DFT results

Nb3 Se1 (Pm-3n)
functional: MS-PBEl
DOS within ~0.4 eV of EF: 0.543 states/eV per atom

F6 In1 Li2 Na1 (R3), Pb dopant on a Li site (site 1 of 2), 1 in 8
functional: r2SCAN meta-GGA
ΔE_sub: 5.26 eV

Fe2 Pd7 (001) surface (Fmmm), 11.6 Å film
functional: HSE06 hybrid DFT
calculated bandgap energy: 0.00 eV

iron trigallide (P4_2/mnm)
functional: MACE-MPA-0 (machine-learned potential)
atomic volume: 15.8 Å³/atom
experiment: volume 16.12 Å³/atom (diffraction)

Al1 Mo2 Pt1 Ti1 W3 (P1)
functional: rev-vdW-DF2
remark: doubtful: it includes the strain energy of another functional's geometry
formation energy per atom: -0.17 eV atom⁻¹

Mg3RuPd2Sn3 (P-62m), Ga substituting for Sn, 1 in 9
functional: r2SCAN+rVV10
DOS within ~0.4 eV of EF: 0.388 states/eV per atom

O3 Si1 Sn1 (Cmcm)
functional: MACE-MPA-0+D3(BJ) (machine-learned potential)
highest zone-center phonon frequency of the computed cell: 736.8 cm^-1

Sc2TiO5 (Cmcm)
functional: DFT (PBEsol)
remark: without LO-TO splitting
ω_max(Γ): 763 cm^-1

MgBi2F12 (P-1), Cl substituting for F (site 4 of 6), 1 in 24
functional: PBEsol+D3
remark: doubtful: it includes the strain energy of another functional's geometry
ΔE_sub: 2.15 eV

AlB2N3, O substituting for N in a sheet, 8.33% O
functional: HSE06 hybrid DFT
E_vac − E_CBM: 1.94 eV

Au3Sn2Bi (P21/m), (010) surface, 8.4 Å film
functional: HSE06 hybrid DFT
DOS within ~0.2 eV of EF: 0.337 states/eV per atom

Ag1 F4 Fe1 (Cmcm), Mn dopant on a Fe site, 1 in 6
functional: HSE06 hybrid DFT
remark: not the ground state
calculated max. energy gap near EF: 3.184 eV
calculated ε(lowest unoccupied) − ε(highest occupied): 3.184 eV
total spin moment ms of the cell: 29 Bohr magnetons
max. atomic spin moment ms: 4.258 Bohr magnetons

Sb2 Sr1 (P2_1/m)
functional: HSE06 hybrid DFT
DOS within ~0.4 eV of EF: 0.160 states/eV per atom

Mg2 O8 P2 Sr1 (10-11) surface (P-3), 3.9 Å film
functional: HSE06 hybrid DFT
average nearest-neighbor distance: 1.686 Å
extent of the slab's atomic coordinates along the surface normal: 2.171 Å
shortest interatomic distance: 1.502 Å

Ga6 Hf1 Zn1 (P4/mmm), neutral Ga antisite on the Hf site, 32-atom cell, from the pure elements
functional: SG4
remark: doubtful: it includes the strain energy of another functional's geometry
E_f: 2.10 eV

Al3 As2 B1 P2 (Pmm2), neutral B vacancy, 72-atom cell
functional: DSH
calculated max. energy gap near EF: 0.987 eV
total spin moment ms of the cell: 1 Bohr magnetons
max. atomic spin moment ms: 0.164 Bohr magnetons

orthorhombic bismuth chromite, Sb dopant on a Bi site, 1 in 8
functional: r2SCAN+rVV10
remark: not the ground state; doubtful: the cells may differ in a second way, such as a distortion that only some of them made, so their differences needn't come from the stated change
calculated max. energy gap near EF: 1.572 eV
calculated ε(lowest unoccupied) − ε(highest occupied): 1.572 eV
experiment: undoped BiCrO3 (monoclinic distorted perovskite, C2/c): band gap 1.4 eV (powder, soft X-ray emission and absorption)

As1 Li1 Sr1 (010) surface (Pnma), 9.0 Å film
functional: PBEsol+D3
calculated bandgap energy: 1.26 eV

ZrSn2Se6 (R-3)
functional: DFT-LDA
DOS within ~0.2 eV of EF: 0.229 states/eV per atom

Cs2 H4 Pd1 (P4_2/mnm)
functional: BLYP
atomic volume: 26.9 Å³/atom

Ga2VPO8 (P-4)
functional: HSE06 hybrid DFT
effective mass of electrons: 2.98 m₀

enargite-type copper selenophosphate, Sn dopant on a P site, 1 in 4
functional: PET-OMat-S (machine-learned potential)
ΔE_sub: -0.88 eV

Ir2 Ti1 (010) surface (Cmmm), 11.8 Å film
functional: r2SCAN meta-GGA
workfunction: 5.05 eV

Bi4 Sc5 Sn1 (I4/m)
functional: r2SCAN+SOC
remark: doubtful: it includes the strain energy of another functional's geometry
formation energy per atom: -0.77 eV atom⁻¹